Task: estimate the r²SCAN result for a (10-10)-oriented NiSi2Sr surface [#166] (6.7 Å thick layer).
Answer: mean distance to the nearest neighbour 2.486 Å, distance between the film's outermost nuclei 5.443 Å and shortest distance between two atoms 2.178 Å

Q: What does PBEsol give for AlMnSi [#129]?
A: The lowest optical phonon at the zone centre (negative if imaginary) is 172.7 cm⁻¹.

Task: estimate the WC result for the (100) surface of TiIr2Ga [I4/mmm] (8.1 Å film) (remark: doubtful: it includes the strain energy of another functional's geometry).
Answer: surface energy 2.62 J/m2

Task: estimate the PBEsol result for a W-on-Mo substitution (W_{Mo}) in MoO5V [#85] (substituted fraction x = 1/4).
Answer: lattice constant a 6.592 Å, mean distance from the doped site to its 4 nearest neighbours 1.779 Å and change in volume per atom 0.513 %

Task: estimate the r2SCAN+rVV10 result for the (001) surface of SrNi2Ga2 [Fddd] (9.4 Å film).
Answer: density of states within about 0.2 eV of the Fermi level 0.611 states/eV per atom

Q: What does r2SCAN+D3(BJ) give for neutral antisite Ag on the Mg sublattice (AgMg) (next to 4 Ag, 7 Mg and 3 Rh) in Ag2Mg6Rh [#164] (36 atoms per supercell)?
A: The density of states within about 0.4 eV of the Fermi level is 0.348 states/eV per atom.

Task: estimate the r2SCAN+rVV10 result for a Cr-on-In substitution (CrIn) (11-fold site) in In3Ni2 [#164] (substituted fraction x = 1/18).
Answer: density of states within about 0.4 eV of the Fermi level 0.381 states/eV per atom, spin polarisation near the Fermi level 8.57 %, net spin moment of the cell 4.062 μB and largest spin moment on one atom 3.625 μB

Q: What does SevenNet-l3i5 (machine-learned potential) give for CdZn3O4 [I-42m]?
A: The volume is 13.4 Å³/atom.

Q: What does PBEsol give for NTaW [#156]?
A: The density of states within about 0.2 eV of the Fermi level is 0.577 states/eV per atom, the mean Fermi velocity is 6.297 10⁵ m/s, the shear modulus (Hill average) is 102.8 GPa, the Young's modulus (Hill average) is 278.3 GPa, the elastic constant C11 is 443.6 GPa and the elastic constant C12 is 191.7 GPa.

Q: What does vdW-DF give for Rh4CuNi3Al4 [Amm2]?
A: The density of states within about 0.4 eV of the Fermi level is 0.658 states/eV per atom.

Task: estimate the PET-MAD-S 1.6+D3(BJ) (machine-learned potential) result for Sn4PtS8Se2 [P3m1].
Answer: formation energy -0.56 eV/atom

Task: estimate the PBEsol result for a (001)-oriented ordered Cd0.8Hg0.2O surface [#87] (7.1 Å thick layer) (remark: doubtful: the average over energy may be far from the value at the Fermi level itself, and can even change the other way).
Answer: density of states within about 0.2 eV of the Fermi level 0.262 states/eV per atom

Q: What does r2SCAN+D3(BJ) give for CuInS2 [#33]?
A: The formation energy is -0.68 eV/atom.
In experiments on CuInS2 (I-42d), the formation enthalpy is -221.7 kJ/mol.

Task: estimate the HSE06 result for a Ni-on-Pd substitution (NiPd) (next to 3 Ag, 6 Pd and 5 Sc) in AgPd4Sc3 [#166] (substituted fraction x = 1/16).
Answer: substitution energy 1.13 eV

Task: estimate the HSE06 result for a (11-20)-oriented Al4As4CdSe surface [#160] (6.1 Å thick layer).
Answer: electron affinity 4.64 eV

Task: estimate the r²SCAN result for a Pd-on-Ag substitution (PdAg) (next to 5 Ag and 7 Pt) in Ag5Pt7 [#10] (substituted fraction x = 1/10).
Answer: lattice constant a 6.309 Å, lattice constant b 3.990 Å, lattice constant c 7.959 Å, mean distance from the doped site to its 12 nearest neighbours 2.813 Å and change in volume per atom -0.572 %

Q: What does r²SCAN give for a neutral interstitial Cu atom (Cu_{i}) in MnSn4Te5 [#79] (30-atom cell, μ_i = μ_i(pure element)) (remark: not the ground state; doubtful: it includes the strain energy of another functional's geometry)?
A: The formation energy is 1.51 eV.

Q: What does r2SCAN+rVV10 give for a (11-20)-oriented GeIKO6 surface [#149] (7.6 Å thick layer)?
A: The electron affinity is 5.61 eV.

Q: What does r2SCAN+rVV10 give for a sheet of Pb5S2I6 [C2/m] (2 layers)?
A: The hole mass (harmonic mean over directions) is 0.877 m_e.

Task: estimate the PBEsol result for Au4InSb3O8 [R-3m].
Answer: volume 16.4 Å³/atom

Q: What does PBEsol give for a (010)-oriented BCoNi surface [#43] (4.6 Å thick layer)?
A: The surface energy is 2.64 J/m2.

Q: What does v2-sregTM give for a neutral Pt vacancy (next to 6 Pt and 6 Rh) in Rh3Pt5 [C2] (32-atom cell)?
A: The density of states within about 0.4 eV of the Fermi level is 1.523 states/eV per atom.

Q: What does HSE06 give for a Bi-on-Sn substitution (BiSn) in CdGa2O6Sn [#15] (substituted fraction x = 1/4)?
A: The theoretical gap between filled and empty levels is 0.822 eV, the net spin moment of the cell is 1 μB and the largest spin moment on one atom is 0.229 μB.

Task: estimate the PBEsol result for a Sn-on-In substitution (SnIn) in In2PdZr [#123] (substituted fraction x = 1/16).
Answer: density of states within about 0.4 eV of the Fermi level 0.429 states/eV per atom